When Hg2ZnTe3 in C2 is calculated with DFT (LDA), the formation energy is -0.2 eV/atom.

We ran DFT (LDA) on orthorhombic ordered Ta0.5Nb0.5P in #44 (remark: doubtful: it includes the strain energy of another functional's geometry) and found that its energy difference ΔE with respect to the C2 ordered configuration is -0.297 meV atom⁻¹.

When Y2ZnSe4 in P3m1 (at 1.5 GPa) is calculated with DFT-HSE06, the theoretical direct gap E_g,dir is 1.268 eV.

We ran DFT-PBE on rhombohedral Bi in R-3m (remark: without LO-TO splitting) and found that its highest phonon wavenumber at q = 0 (without LO–TO splitting) is 101 cm-1. As measured, it has a highest zone-centre phonon of 90 cm⁻¹ (rhombohedral, single crystal, 300 K, Raman scattering).

When monoclinic RhSi in #14 (uniaxial ε_[001] = -3.6%, ε_⊥ = 0) is calculated with DFT-PBE (remark: doubtful: the average over energy may be far from the value at the Fermi level itself, and can even change the other way), the density of states within about 0.2 eV of the Fermi energy is 0.079 states/eV per atom.

We ran DFT-PBE on rhombohedral Ni3Ag3Sn2 in #160 (at 20 GPa) and found that its density of states within about 0.2 eV of the Fermi energy is 0.426 states/eV per atom.

When cubic Hf3GeO8 in #215 (biaxially strained by +2% in the (111) plane, cell otherwise fixed) is calculated with DFT-PBE, the electron effective mass m* is 1.53 mₑ.

We ran DFT-r2SCAN on monoclinic TiWO5 in #5 and found that its crystallographic density D_x is 6.582 g cm⁻³, its ⟨d_NN⟩ is 1.851 Å, its unit-cell parameter a is 12.51 Å, its unit-cell parameter b is 4.778 Å, its c-axis length is 5.406 Å and its β angle of the conventional unit cell is 103.2 degrees.

We ran DFT-PBE on CdNiO2 in R-3m (+2.4% biaxial strain in the (0001) plane) and found that its maximum site-projected spin moment is 1.508 Bohr magnetons, its strain energy per atom is 7.912 meV atom⁻¹ and its average in-plane stress (tensile positive) is 4.735 GPa.

We ran DFT-PBE on tetragonal ordered Hf0.75Ti0.25O2 in #115 (remark: doubtful: it includes the strain energy of another functional's geometry) and found that its formation energy is -3.4 eV/atom.

We ran MACE-MPA-0 (machine-learned potential) on orthorhombic WGa2B2 in #44 and found that its formation energy is 0.3 eV/atom.

When a sheet of FeS is calculated with DFT-PBE, the workfunction is 4.9 eV.

When Cu is calculated with SCAN, the cell volume per atom is 11 Å^3/atom. When it is measured, the volume is 11.81 Å³/atom (diffraction).

We ran DFT-PBE on hexagonal WAl in #187 (at the lattice parameters of TiAl) and found that its density of states within about 0.2 eV of the Fermi energy is 0.647 states/eV per atom and its average Fermi velocity is 5.973 10⁵ m/s.

We ran MACE-MPA-0 (machine-learned potential) on orthorhombic FeNiB2 in #38 (uniaxial ε_[010] = +2%, ε_⊥ = 0) and found that its strain energy per atom is 2.949 meV atom⁻¹ and its σ (uniaxial, tension positive) is 5.795 GPa.

We ran DFT-PBEsol on high quartz (SiO2) (+1% (0001) biaxial strain) and found that its unit-cell parameter a is 5.134 Å, its c-axis length is 5.495 Å, its crystallographic density D_x is 2.386 g cm⁻³, its ⟨d_NN⟩ is 1.619 Å, its shortest Si nearest-neighbour distance is 1.619 Å and its first-shell Si bond distance (max.) is 1.619 Å. Measurements on unstrained SiO2 (β-quartz, P6222) find a = 5.01, c = 5.47 Å (high-temperature phase) and a density of 2.533 g/cm³.